HSE06 predicts that pyrargyrite (Ag3SbS3) (R3c) has a calculated band gap of 1.65 eV. In the lab, it shows a band gap of 1.91 eV (single crystal, 300 K, optical absorption edge).
HSE06 gives Co1 O2 Rb1 (Pna21) a net magnetic moment of 0.00 μB/atom.